[r2SCAN meta-GGA] C49 TiSi2 [No. 63]: lattice constant a = 3.528 angstrom, length of lattice vector b = 13.51 angstrom, c-axis lattice parameter = 3.565 angstrom, crystal density = 4.066 g/cm^3, average nearest-neighbor distance ⟨dNN⟩ = 2.489 angstrom [measured: density 3.85 g/cm³ (C49, X-ray); TiSi2 (Cmcm): a = 3.55, b = 13.49, c = 3.55 Å (film, X-ray diffraction, on the paper's own axes)]
[r2SCAN meta-GGA] Pd2B [No. 58]: lattice constant a = 4.711 angstrom, length of lattice vector b = 5.136 angstrom, c-axis lattice parameter = 3.146 angstrom, crystal density = 9.758 g/cm^3, average nearest-neighbor distance ⟨dNN⟩ = 2.110 angstrom, shortest Pd–neighbor distance in the first coordination shell = 2.110 angstrom [measured: a = 4.692, b = 5.127, c = 3.11 Å (diffraction, on the paper's own axes), density 9.93 g/cm³ (orthorhombic, theoretical density)]
[r2SCAN meta-GGA] PdV2 [No. 129], at 6 GPa: lattice constant a = 2.943 angstrom, c-axis lattice parameter = 9.285 angstrom, crystal density = 8.601 g/cm^3, average nearest-neighbor distance ⟨dNN⟩ = 2.546 angstrom, shortest Pd–neighbor distance in the first coordination shell = 2.562 angstrom, largest Pd–ligand distance in the first coordination shell = 2.963 angstrom
[r2SCAN meta-GGA] InAlAg2Sc2 [No. 6]: lattice constant a = 4.622 angstrom, length of lattice vector b = 3.213 angstrom, c-axis lattice parameter = 4.628 angstrom, crystal density = 6.239 g/cm^3, average nearest-neighbor distance ⟨dNN⟩ = 2.813 angstrom, mean interatomic distance between indium and its 3 nearest neighbouring atoms = 2.671 angstrom